- AuMnS2 (R-3m): DFT (PBEsol) (remark: without LO-TO splitting) top zone-centre optical mode 445 cm-1
- ordered Sr₂Cd₀.₅Hg₀.₅As₂ (Cm), -1% biaxial strain in the (001) plane: DFT (PBEsol) (remark: without LO-TO splitting) top zone-centre optical mode 189 cm-1
- Sr₄BiTe₂Br (I4/mmm): r2SCAN+D4 (remark: without LO-TO splitting) top zone-centre optical mode 130 cm-1
- ordered In₀.₇₅Al₀.₂₅Sb (I-42m): r2SCAN meta-GGA (remark: without LO-TO splitting) top zone-centre optical mode 300 cm-1
- Tl2H2I3Br (Fmm2), -1% biaxial strain in the (001) plane: PET-MAD-S 1.6 (machine-learned potential) (remark: without LO-TO splitting) top zone-centre optical mode 1280 cm-1
- Ni₃PdC (Pm-3m): MACE-MPA-0 (machine-learned potential) (remark: without LO-TO splitting) top zone-centre optical mode 487 cm-1
- Rh₄PtAl₅ (P4/mmm): DFT (PBEsol) (remark: without LO-TO splitting) top zone-centre optical mode 400 cm-1
- ordered Nb₂Si₀.₅Ge₀.₅C (P-6m2): PET-OMat-S (machine-learned potential) (remark: without LO-TO splitting) top zone-centre optical mode 599 cm-1
- LaAlTa₂O₈ (Imm2): DFT (PBEsol) (remark: without LO-TO splitting) top zone-centre optical mode 851 cm-1
- calcium nitride bromide (R-3m): r2SCAN meta-GGA (remark: without LO-TO splitting) top zone-centre optical mode 417 cm-1
- Ti₂GaN (R-3m), at 20 GPa: PET-OMAD-S (machine-learned potential) (remark: without LO-TO splitting) top zone-centre optical mode 695 cm-1
- Fe₅Ir (C2/m): r2SCAN meta-GGA (remark: without LO-TO splitting) top zone-centre optical mode 323 cm-1
- Na₂Rh (Fm-3m): CHGNet 0.3.0 (machine-learned potential) (remark: without LO-TO splitting) top zone-centre optical mode 163 cm-1
- In₂GaP₃ (I-4m2), -1.5% biaxial strain in the (001) plane: r2SCAN meta-GGA (remark: without LO-TO splitting) top zone-centre optical mode 358 cm-1
- Ba4SeTe3 (Pmmm): DFT (PBEsol) (remark: without LO-TO splitting) top zone-centre optical mode 121 cm-1
- Ba₂LuPO₆ (Fm-3m), +0.8% biaxial strain in the (001) plane: optPBE-vdW (remark: without LO-TO splitting) top zone-centre optical mode 706 cm-1
- ordered TaW₀.₅Mo₀.₅ (Fm-3m): PET-OMat-S (machine-learned potential) (remark: without LO-TO splitting) top zone-centre optical mode 214 cm-1
- LiBeZrAu (F-43m): PET-MAD-S 1.6 (machine-learned potential) (remark: without LO-TO splitting) top zone-centre optical mode 378 cm-1
- Zr2N (P42/mnm): DFT (PBEsol) (remark: without LO-TO splitting) top zone-centre optical mode 554 cm-1
- AgFeSb (P4/nmm): r2SCAN meta-GGA (remark: without LO-TO splitting) top zone-centre optical mode 221 cm-1
- Sn₃Si₅GeC₃ (Cm), +3% biaxial strain in the (001) plane, other dimensions held: DFT (PBEsol) (remark: without LO-TO splitting) top zone-centre optical mode 688 cm-1
- Nb3RuCN2 (Imm2): PET-MAD-S 1.6 (machine-learned potential) (remark: without LO-TO splitting) top zone-centre optical mode 700 cm-1
- TaWIr₁₀ (C2/m): r2SCAN meta-GGA (remark: without LO-TO splitting) top zone-centre optical mode 213 cm-1
- NbPd₄ (I4/m): r2SCAN meta-GGA (remark: without LO-TO splitting) top zone-centre optical mode 198 cm-1
- 2H-aluminium nitride: DFT (PBEsol) (remark: without LO-TO splitting) top zone-centre optical mode 715 cm-1 [measured: AlN (F-43m): highest zone-centre phonon 646 cm⁻¹ (film, infrared spectroscopic ellipsometry)]
- Al₂In (C2/m): DFT (PBEsol) (remark: without LO-TO splitting) top zone-centre optical mode 267 cm-1
- Ag₂CdGeSe₃Te (Cm), +1.6% biaxial strain in the (010) plane: r2SCAN meta-GGA (remark: without LO-TO splitting) top zone-centre optical mode 256 cm-1
- ReAlGe (P4/nmm): DFT (PBEsol) (remark: without LO-TO splitting) top zone-centre optical mode 416 cm-1
- Ba₂CuZn (R3m): SevenNet-l3i5 (machine-learned potential) (remark: without LO-TO splitting) top zone-centre optical mode 161 cm-1
- LaSiAl3 (I4mm): HSE06 hybrid DFT (remark: without LO-TO splitting) top zone-centre optical mode 357 cm-1
- A15 Mo₃Ir, at 2.5 GPa: HSEsol (remark: without LO-TO splitting) top zone-centre optical mode 234 cm-1
- SrMg2F6 (P-31m): DFT-LDA (remark: without LO-TO splitting) top zone-centre optical mode 488 cm-1